DFT results

We ran DFT (PBEsol) on ZrSc2CaO6 (R-3) and found that its shear modulus (Hill average) is 61.80 GPa, its Young's modulus (Hill average) is 155.8 GPa, its elastic constant C11 is 292.5 GPa, its elastic constant C12 is 98.04 GPa and its elastic constant C13 is 42.24 GPa.
When BeCdSe2 (Pmn21) is calculated with PET-OMat-S (machine-learned potential), the shear modulus (Hill average) is 25.50 GPa, the Young's modulus (Hill average) is 66.08 GPa, the highest zone-centre vibration of the computed cell is 500.5 cm⁻¹, the Poisson's ratio (Hill average) is 0.296, the longitudinal speed of sound in a polycrystal is 4.157 km/s and the transverse speed of sound in a polycrystal is 2.239 km/s.
We ran PET-OMAD-S (machine-learned potential) on ZrCdAg2Se2Te2 (Fmm2) and found that its shear modulus (Hill average) is 5.18 GPa, its Young's modulus (Hill average) is 15.00 GPa, its Poisson's ratio (Hill average) is 0.447, its longitudinal speed of sound in a polycrystal is 3.055 km/s, its transverse speed of sound in a polycrystal is 0.944 km/s and its elastic Debye temperature is 103.4 K.
When PtSr4 (P2/m) is calculated with PET-OMat-S (machine-learned potential), the shear modulus (Hill average) is 7.97 GPa, the Young's modulus (Hill average) is 20.19 GPa, the Poisson's ratio (Hill average) is 0.267, the longitudinal speed of sound in a polycrystal is 2.527 km/s, the transverse speed of sound in a polycrystal is 1.425 km/s and the elastic Debye temperature is 131.6 K.
When TiSi4C5 (I-4) is calculated with PET-OMAD-S (machine-learned potential), the shear modulus (Hill average) is 107.2 GPa, the Young's modulus (Hill average) is 272.6 GPa, the elastic constant C11 is 315.9 GPa, the elastic constant C12 is 131.1 GPa, the elastic constant C13 is 146.9 GPa and the elastic constant C33 is 305.9 GPa.
We ran DFT-LDA on MgAs2O6 (P-31m) and found that its shear modulus (Hill average) is 91.21 GPa, its Young's modulus (Hill average) is 228.8 GPa, its elastic constant C11 is 379.6 GPa, its elastic constant C12 is 146.8 GPa and its elastic constant C13 is 62.68 GPa.
When AgNiPt8 (P2/m) is calculated with r2SCAN meta-GGA (remark: doubtful), the shear modulus (Hill average) is 68.24 GPa, the Young's modulus (Hill average) is 187.0 GPa, the highest zone-centre vibration of the computed cell is 221.4 cm⁻¹, the energy of mixing from Pt4Ni and Pt4Ag in the R-3m structure is 32.55 meV/atom, the Poisson's ratio (Hill average) is 0.370 and the longitudinal speed of sound in a polycrystal is 4.175 km/s.
When Al2Ni2CoMo (I4/mmm) is calculated with r2SCAN meta-GGA (remark: doubtful), the shear modulus (Hill average) is 95.66 GPa, the Young's modulus (Hill average) is 246.1 GPa, the highest zone-centre vibration of the computed cell is 394.6 cm⁻¹, the energy of mixing from MoNi3Al2 and MoCo3Al2 in the P4/mmm structure is -26.89 meV/atom, the Poisson's ratio (Hill average) is 0.286 and the longitudinal speed of sound in a polycrystal is 6.554 km/s.
When Nb2BaO6 (C2/m) is calculated with DFT (PBEsol), the shear modulus (Hill average) is 40.49 GPa, the Young's modulus (Hill average) is 105.3 GPa, the highest zone-centre vibration of the computed cell is 834.9 cm⁻¹, the Poisson's ratio (Hill average) is 0.301, the longitudinal speed of sound in a polycrystal is 5.330 km/s and the transverse speed of sound in a polycrystal is 2.845 km/s.
When AlScN2 (P4/nmm) is calculated with DFT (PBEsol), the shear modulus (Hill average) is 172.6 GPa, the Young's modulus (Hill average) is 411.8 GPa, the elastic constant C11 is 454.3 GPa, the elastic constant C12 is 57.52 GPa, the elastic constant C13 is 139.8 GPa and the elastic constant C33 is 434.5 GPa.
When RhIrW2 (Cmmm) is calculated with PET-OMAD-S (machine-learned potential), the shear modulus (Hill average) is 161.2 GPa, the Young's modulus (Hill average) is 410.7 GPa, the Poisson's ratio (Hill average) is 0.274, the longitudinal speed of sound in a polycrystal is 5.241 km/s, the transverse speed of sound in a polycrystal is 2.925 km/s and the elastic Debye temperature is 396.7 K.
When Rb2CsAs (Fm-3m) is calculated with PET-OMAD-S (machine-learned potential), the shear modulus (Hill average) is 7.29 GPa, the Young's modulus (Hill average) is 18.61 GPa, the elastic constant C11 is 18.95 GPa, the elastic constant C12 is 11.27 GPa, the elastic constant C44 is 11.19 GPa and the Poisson's ratio (Hill average) is 0.276.
When InAlTe3 (Cmc21) is calculated with rVV10, the shear modulus (Hill average) is 8.44 GPa, the Young's modulus (Hill average) is 23.04 GPa and the Poisson's ratio (Hill average) is 0.364.
We ran PET-OMat-S (machine-learned potential) on Ag2CdVTe4 (I-42m) and found that its shear modulus (Hill average) is 8.95 GPa, its Young's modulus (Hill average) is 24.98 GPa, its elastic constant C11 is 47.38 GPa, its elastic constant C12 is 36.57 GPa, its elastic constant C13 is 35.45 GPa and its elastic constant C33 is 47.47 GPa.
We ran PET-OMat-S (machine-learned potential) on Ni5CuAl4 (P4/mmm) and found that its shear modulus (Hill average) is 56.50 GPa, its Young's modulus (Hill average) is 151.7 GPa, its elastic constant C11 is 180.6 GPa, its elastic constant C12 is 151.0 GPa, its elastic constant C13 is 148.3 GPa and its elastic constant C33 is 190.9 GPa.
We ran PET-OMat-S (machine-learned potential) on AlMoTi2C2 (P6_3mc) and found that its shear modulus (Hill average) is 125.9 GPa, its Young's modulus (Hill average) is 305.8 GPa, its elastic constant C11 is 335.2 GPa, its elastic constant C12 is 85.90 GPa, its elastic constant C13 is 106.8 GPa and its elastic constant C33 is 340.2 GPa.
When AuScTe2 (R-3m) is calculated with SevenNet-0 (machine-learned potential), the shear modulus (Hill average) is 11.84 GPa, the Young's modulus (Hill average) is 32.17 GPa, the elastic constant C11 is 41.07 GPa, the elastic constant C12 is 20.14 GPa, the elastic constant C13 is 40.73 GPa and the elastic constant C33 is 132.0 GPa.
We ran PET-OMat-S (machine-learned potential) on Ni2PtRhGe2 (P4mm) and found that its shear modulus (Hill average) is 58.69 GPa, its Young's modulus (Hill average) is 159.4 GPa, its elastic constant C11 is 228.0 GPa, its elastic constant C12 is 165.7 GPa, its elastic constant C13 is 147.8 GPa and its elastic constant C33 is 320.9 GPa.
When NiHfSi (P4/nmm) is calculated with PET-OMat-S (machine-learned potential), the shear modulus (Hill average) is 86.26 GPa, the Young's modulus (Hill average) is 220.3 GPa, the elastic constant C11 is 233.1 GPa, the elastic constant C12 is 107.1 GPa, the elastic constant C13 is 133.8 GPa and the elastic constant C33 is 278.4 GPa.
When GaAl2N2As (P21) is calculated with PET-OMAD-S (machine-learned potential), the shear modulus (Hill average) is 74.64 GPa, the Young's modulus (Hill average) is 189.3 GPa, the Poisson's ratio (Hill average) is 0.268, the Vickers hardness (empirical estimate) is 11.27 GPa, the longitudinal speed of sound in a polycrystal is 7.194 km/s and the transverse speed of sound in a polycrystal is 4.051 km/s.
We ran MACE-MPA-0 (machine-learned potential) on Sc2In2N (R-3m) and found that its shear modulus (Hill average) is 27.89 GPa, its Young's modulus (Hill average) is 75.23 GPa, its elastic constant C11 is 154.4 GPa, its elastic constant C12 is 49.57 GPa, its elastic constant C13 is 38.15 GPa and its elastic constant C33 is 185.0 GPa.
We ran DFT (PBEsol) on SnAlRe (I4mm) and found that its shear modulus (Hill average) is 125.0 GPa, its Young's modulus (Hill average) is 304.2 GPa, its elastic constant C11 is 307.3 GPa, its elastic constant C12 is 116.0 GPa and its elastic constant C13 is 114.5 GPa.
We ran PET-MAD-S 1.6 (machine-learned potential) on AlCu2Sr (R-3m) and found that its shear modulus (Hill average) is 27.07 GPa, its Young's modulus (Hill average) is 69.36 GPa, its elastic constant C11 is 134.1 GPa, its elastic constant C12 is 46.06 GPa, its elastic constant C13 is 19.25 GPa and its elastic constant C33 is 70.75 GPa.
When HgCd2MgSe4 (I-42m) is calculated with PET-MAD-S 1.6 (machine-learned potential), the shear modulus (Hill average) is 15.59 GPa, the Young's modulus (Hill average) is 42.15 GPa, the elastic constant C11 is 58.98 GPa, the elastic constant C12 is 41.43 GPa, the elastic constant C13 is 41.42 GPa and the elastic constant C33 is 60.49 GPa.
We ran PET-OMAD-S (machine-learned potential) on CdGeAs2 (P-4m2) and found that its shear modulus (Hill average) is 23.49 GPa, its Young's modulus (Hill average) is 62.17 GPa, its elastic constant C11 is 82.99 GPa, its elastic constant C12 is 39.77 GPa, its elastic constant C13 is 49.53 GPa and its elastic constant C33 is 85.05 GPa. Measurements on CdGeAs2 (I-42d) find a shear modulus of 29.5 GPa and a Young's modulus of 74 GPa.
When IrCu3Al8 (P422) is calculated with PET-OMAD-S (machine-learned potential), the shear modulus (Hill average) is 24.35 GPa, the Young's modulus (Hill average) is 68.07 GPa, the highest zone-centre vibration of the computed cell is 332.1 cm⁻¹, the Poisson's ratio (Hill average) is 0.398, the longitudinal speed of sound in a polycrystal is 5.055 km/s and the transverse speed of sound in a polycrystal is 2.084 km/s.
We ran DFT-LDA on Al2MgSe4 (P-42m) and found that its shear modulus (Hill average) is 20.42 GPa, its Young's modulus (Hill average) is 53.15 GPa, its elastic constant C11 is 66.11 GPa, its elastic constant C12 is 49.36 GPa and its elastic constant C13 is 30.32 GPa.
We ran SevenNet-0 (machine-learned potential) on Ca5Te3SSe (Cm) and found that its shear modulus (Hill average) is 21.49 GPa, its Young's modulus (Hill average) is 55.10 GPa, its Poisson's ratio (Hill average) is 0.282, its longitudinal speed of sound in a polycrystal is 4.273 km/s, its transverse speed of sound in a polycrystal is 2.355 km/s and its elastic Debye temperature is 252.2 K.
When CaMgAuAl (Cmc21) is calculated with PET-OMat-S (machine-learned potential), the shear modulus (Hill average) is 28.36 GPa, the Young's modulus (Hill average) is 72.37 GPa, the Poisson's ratio (Hill average) is 0.276, the longitudinal speed of sound in a polycrystal is 4.123 km/s, the transverse speed of sound in a polycrystal is 2.293 km/s and the elastic Debye temperature is 270.5 K.
When AlIn2ScN4 (Cmmm) is calculated with DFT (PBEsol), the shear modulus (Hill average) is 117.0 GPa, the Young's modulus (Hill average) is 294.4 GPa, the Poisson's ratio (Hill average) is 0.258, the longitudinal speed of sound in a polycrystal is 7.380 km/s and the transverse speed of sound in a polycrystal is 4.214 km/s.
When Zn2CdMg2Se5 (I-4m2) is calculated with MACE-MPA-0 (machine-learned potential), the shear modulus (Hill average) is 18.65 GPa, the Young's modulus (Hill average) is 49.49 GPa, the elastic constant C11 is 79.28 GPa, the elastic constant C12 is 22.41 GPa, the elastic constant C13 is 40.58 GPa and the elastic constant C33 is 63.07 GPa.
We ran r2SCAN meta-GGA on zircon-type VLuO4 and found that its shear modulus (Hill average) is 56.84 GPa, its Young's modulus (Hill average) is 151.6 GPa, its elastic constant C11 is 276.7 GPa, its elastic constant C12 is 57.98 GPa, its elastic constant C13 is 94.91 GPa and its elastic constant C33 is 328.6 GPa.